r2SCAN+rVV10 shifted to the HSE06 gap predicts that KSrPuBr6 (P-31c) has a long-wavelength index of refraction of 1.66, a high-frequency dielectric constant of 2.76, a refractive index n (λ = 589 nm) of 1.68, a birefringence Δn at long wavelengths of 0.023, a birefringence Δn at 589 nm of 0.025 and an Abbe's number of 45. r2SCAN shifted to the HSE06 gap + SOC predicts that tetragonal Ac₃O₄At (P4/mmm, tetragonal) has a long-wavelength index of refraction of 2.10, a high-frequency dielectric constant of 4.41, a refractive index n (λ = 589 nm) of 2.18, a birefringence Δn at long wavelengths of 0.079, a birefringence Δn at 589 nm of 0.107 and an Abbe's number of 19. r2SCAN+U shifted to the HSE06 gap predicts that hexagonal ScMnO₃ has a long-wavelength index of refraction of 2.14, a high-frequency dielectric constant of 4.60, a refractive index n (λ = 589 nm) of 2.24, a birefringence Δn at long wavelengths of 0.126, a birefringence Δn at 589 nm of 0.111 and a photon energy hν at the 1 per micron onset of direct absorption of 2.74 eV. r2SCAN shifted to the HSE06 gap + SOC gives AgBi5Se8 (F-43m) a long-wavelength index of refraction of 3.72, a high-frequency dielectric constant of 13.9, a refractive index n (λ = 589 nm) of 4.51, a photon energy hν at the 1 per micron onset of direct absorption of 1.29 eV, a calculated absorption onset energy minus bandgap of 0.11 eV and a photon energy hν at the 10 per micron onset of direct absorption of 1.42 eV. r2SCAN+rVV10 shifted to the HSE06 gap gives monoclinic SnSc₂Tl₂S₆ (C2/m, monoclinic) a long-wavelength index of refraction of 2.67, a high-frequency dielectric constant of 7.13, a refractive index n (λ = 589 nm) of 2.99, a birefringence Δn at long wavelengths of 0.046, a birefringence Δn at 589 nm of 0.069 and a photon energy hν at the 1 per micron onset of direct absorption of 2.12 eV. r2SCAN+rVV10 shifted to the HSE06 gap gives orthorhombic Pb₄CaS₅ (Immm, orthorhombic) a long-wavelength index of refraction of 3.29, a high-frequency dielectric constant of 10.9, a refractive index n (λ = 589 nm) of 3.98, a birefringence Δn at long wavelengths of 0.176, a birefringence Δn at 589 nm of 0.327 and a photon energy hν at the 1 per micron onset of direct absorption of 1.57 eV. r2SCAN shifted to the HSE06 gap predicts that orthorhombic HfLa₂O₅ (Pnma, orthorhombic) has a long-wavelength index of refraction of 1.94, a high-frequency dielectric constant of 3.78, a refractive index n (λ = 589 nm) of 1.98, a birefringence Δn at long wavelengths of 0.009, a birefringence Δn at 589 nm of 0.009 and an Abbe's number of 42. r2SCAN+rVV10 shifted to the HSE06 gap predicts that trigonal NpTlLiCl₆ (P3̄1c, trigonal) has a long-wavelength index of refraction of 1.81, a high-frequency dielectric constant of 3.28, a refractive index n (λ = 589 nm) of 1.86, a birefringence Δn at long wavelengths of 0.003, a birefringence Δn at 589 nm of 0.005 and an Abbe's number of 22. r2SCAN+rVV10 shifted to the HSE06 gap gives Fr2SeCl6 (Fm-3m) a long-wavelength index of refraction of 2.05, a high-frequency dielectric constant of 4.22, a refractive index n (λ = 589 nm) of 2.17, an Abbe's number of 11, a photon energy hν at the 1 per micron onset of direct absorption of 3.55 eV and a calculated absorption onset energy minus bandgap of 0.19 eV. r2SCAN shifted to the HSE06 gap + SOC predicts that monoclinic UThRb₂N₄ (P2/m, monoclinic) has a long-wavelength index of refraction of 2.42, a high-frequency dielectric constant of 5.86, a refractive index n (λ = 589 nm) of 2.64, a birefringence Δn at long wavelengths of 0.423, a birefringence Δn at 589 nm of 0.571 and a photon energy hν at the 1 per micron onset of direct absorption of 2.34 eV. r2SCAN+rVV10 shifted to the HSE06 gap gives monoclinic C₁₈H₁₈N₂S₂ (Cc, monoclinic) a long-wavelength index of refraction of 1.84, a high-frequency dielectric constant of 3.39, a refractive index n (λ = 589 nm) of 1.90, a birefringence Δn at long wavelengths of 0.164, a birefringence Δn at 589 nm of 0.184 and an Abbe's number of 19. r2SCAN+rVV10 shifted to the HSE06 gap gives orthorhombic Fr₃H₂F (Immm, orthorhombic) a long-wavelength index of refraction of 1.75, a high-frequency dielectric constant of 3.06, a refractive index n (λ = 589 nm) of 1.80, a birefringence Δn at long wavelengths of 0.016, a birefringence Δn at 589 nm of 0.021 and an Abbe's number of 18. r2SCAN+rVV10 shifted to the HSE06 gap predicts that triclinic KSb₂Se₄ (P1̄, triclinic) has a long-wavelength index of refraction of 3.14, a high-frequency dielectric constant of 9.85, a refractive index n (λ = 589 nm) of 4.09, a birefringence Δn at long wavelengths of 0.504, a birefringence Δn at 589 nm of 1.097 and a photon energy hν at the 1 per micron onset of direct absorption of 2.01 eV. r2SCAN+rVV10 shifted to the HSE06 gap predicts that tetragonal CeNaSe₄ (P4/nbm, tetragonal) has a long-wavelength index of refraction of 2.62, a high-frequency dielectric constant of 6.85, a refractive index n (λ = 589 nm) of 3.31, a birefringence Δn at long wavelengths of 0.538, a birefringence Δn at 589 nm of 1.088 and a photon energy hν at the 1 per micron onset of direct absorption of 2.12 eV. r2SCAN shifted to the HSE06 gap predicts that monoclinic Sc₂CeLi₃Se₆ (C2/m, monoclinic) has a long-wavelength index of refraction of 2.31, a high-frequency dielectric constant of 5.35, a refractive index n (λ = 589 nm) of 2.41, a birefringence Δn at long wavelengths of 0.111, a birefringence Δn at 589 nm of 0.135 and a photon energy hν at the 1 per micron onset of direct absorption of 2.78 eV. r2SCAN shifted to the HSE06 gap predicts that rhombohedral LuSr₂SbO₆ (R3̄, rhombohedral) has a long-wavelength index of refraction of 1.88, a high-frequency dielectric constant of 3.55, a refractive index n (λ = 589 nm) of 1.91, a birefringence Δn at long wavelengths of 0.021, a birefringence Δn at 589 nm of 0.022 and an Abbe's number of 49. r2SCAN+rVV10 shifted to the HSE06 gap predicts that triclinic C₁₅H₁₉NO₂ (P1̄, triclinic) has a long-wavelength index of refraction of 1.67, a high-frequency dielectric constant of 2.80, a refractive index n (λ = 589 nm) of 1.69, a birefringence Δn at long wavelengths of 0.096, a birefringence Δn at 589 nm of 0.106 and an Abbe's number of 53. r2SCAN+rVV10 shifted to the HSE06 gap gives rhombohedral Be₂YRbBr₈ (R3̄, rhombohedral) a long-wavelength index of refraction of 1.85, a high-frequency dielectric constant of 3.40, a refractive index n (λ = 589 nm) of 1.88, a birefringence Δn at long wavelengths of 0.008, a birefringence Δn at 589 nm of 0.010 and an Abbe's number of 31. r2SCAN+U shifted to the HSE06 gap gives rhombohedral MoVF₆ (R3̄, rhombohedral) a long-wavelength index of refraction of 1.64, a high-frequency dielectric constant of 2.67, a refractive index n (λ = 589 nm) of 1.68, a birefringence Δn at long wavelengths of 0.013, a birefringence Δn at 589 nm of 0.017 and an Abbe's number of 9.9. r2SCAN+rVV10 shifted to the HSE06 gap predicts that monoclinic Sn₂CaBr₆ (C2/m, monoclinic) has a long-wavelength index of refraction of 2.21, a high-frequency dielectric constant of 4.88, a refractive index n (λ = 589 nm) of 2.33, a birefringence Δn at long wavelengths of 0.092, a birefringence Δn at 589 nm of 0.107 and an Abbe's number of 13. r2SCAN shifted to the HSE06 gap predicts that Sr2MgWO6 (P21/c) has a long-wavelength index of refraction of 2.04, a high-frequency dielectric constant of 4.17, a refractive index n (λ = 589 nm) of 2.10, a birefringence Δn at long wavelengths of 0.007, a birefringence Δn at 589 nm of 0.007 and an Abbe's number of 27. r2SCAN+rVV10 shifted to the HSE06 gap gives trigonal Sc₃OCl₇ (P3m1, trigonal) a long-wavelength index of refraction of 1.86, a high-frequency dielectric constant of 3.47, a refractive index n (λ = 589 nm) of 1.90, a birefringence Δn at long wavelengths of 0.079, a birefringence Δn at 589 nm of 0.087 and an Abbe's number of 31. r2SCAN+rVV10 shifted to the HSE06 gap predicts that Cs2GaBSe4 (C2) has a long-wavelength index of refraction of 2.10, a high-frequency dielectric constant of 4.43, a refractive index n (λ = 589 nm) of 2.19, a birefringence Δn at long wavelengths of 0.200, a birefringence Δn at 589 nm of 0.229 and an Abbe's number of 18. r2SCAN shifted to the HSE06 gap gives rhombohedral MoGd₆O₁₂ (R3̄, rhombohedral) a long-wavelength index of refraction of 2.14, a high-frequency dielectric constant of 4.58, a refractive index n (λ = 589 nm) of 2.21, a birefringence Δn at long wavelengths of 0.043, a birefringence Δn at 589 nm of 0.044 and an Abbe's number of 20. r2SCAN+rVV10 shifted to the HSE06 gap gives C22H18Cu4I4N4S2 (P-1) a long-wavelength index of refraction of 2.02, a high-frequency dielectric constant of 4.07, a refractive index n (λ = 589 nm) of 2.14, a birefringence Δn at long wavelengths of 0.403, a birefringence Δn at 589 nm of 0.528 and a photon energy hν at the 1 per micron onset of direct absorption of 2.47 eV. r2SCAN+rVV10 shifted to the HSE06 gap predicts that monoclinic Au₂CaGeSe₂S₂ (C2, monoclinic) has a long-wavelength index of refraction of 2.62, a high-frequency dielectric constant of 6.85, a refractive index n (λ = 589 nm) of 2.85, a birefringence Δn at long wavelengths of 0.184, a birefringence Δn at 589 nm of 0.175 and a photon energy hν at the 1 per micron onset of direct absorption of 2.68 eV. r2SCAN shifted to the HSE06 gap predicts that tetragonal CaKHF₂ (P4/mmm, tetragonal) has a long-wavelength index of refraction of 1.49, a high-frequency dielectric constant of 2.22, a refractive index n (λ = 589 nm) of 1.50, a birefringence Δn at long wavelengths of 0.007, a birefringence Δn at 589 nm of 0.007 and an Abbe's number of 44. r2SCAN shifted to the HSE06 gap predicts that monoclinic GeO₂ (C2, monoclinic) has a long-wavelength index of refraction of 1.57, a high-frequency dielectric constant of 2.46, a refractive index n (λ = 589 nm) of 1.59, a birefringence Δn at long wavelengths of 0.014, a birefringence Δn at 589 nm of 0.014 and an Abbe's number of 50. Measurements on GeO2 (P42/mnm) find an electronic permittivity of 4.1 (in the basal plane). Measurements on GeO2 (hexagonal, P3121) find a size of the birefringence of 0.04. Measurements on GeO2 (quartz, P3121) find a refractive index of 1.735. r2SCAN shifted to the HSE06 gap gives YAuSnS3 (Cmcm) a long-wavelength index of refraction of 3.06, a high-frequency dielectric constant of 9.35, a refractive index n (λ = 589 nm) of 3.93, a birefringence Δn at long wavelengths of 0.162, a birefringence Δn at 589 nm of 0.502 and a photon energy hν at the 1 per micron onset of direct absorption of 2.03 eV. r2SCAN shifted to the HSE06 gap gives cubic TiSrF₆ (Fm3̄m, cubic) a long-wavelength index of refraction of 1.41, a high-frequency dielectric constant of 1.99, a refractive index n (λ = 589 nm) of 1.42, an Abbe's number of 53, a photon energy hν at the 1 per micron onset of direct absorption of 7.30 eV and a calculated absorption onset energy minus bandgap of 0.14 eV. r2SCAN shifted to the HSE06 gap predicts that rhombohedral IrSr₄O₆ (R3̄c, rhombohedral) has a long-wavelength index of refraction of 2.30, a high-frequency dielectric constant of 5.27, a refractive index n (λ = 589 nm) of 1.42, a birefringence Δn at long wavelengths of 0.273, a birefringence Δn at 589 nm of 0.941 and a photon energy hν at the 1 per micron onset of direct absorption of 1.45 eV. r2SCAN+rVV10 shifted to the HSE06 gap gives orthorhombic Au₂RbCsO₂ (Amm2, orthorhombic) a long-wavelength index of refraction of 1.97, a high-frequency dielectric constant of 3.89, a refractive index n (λ = 589 nm) of 2.11, a birefringence Δn at long wavelengths of 0.412, a birefringence Δn at 589 nm of 0.639 and a photon energy hν at the 1 per micron onset of direct absorption of 2.52 eV.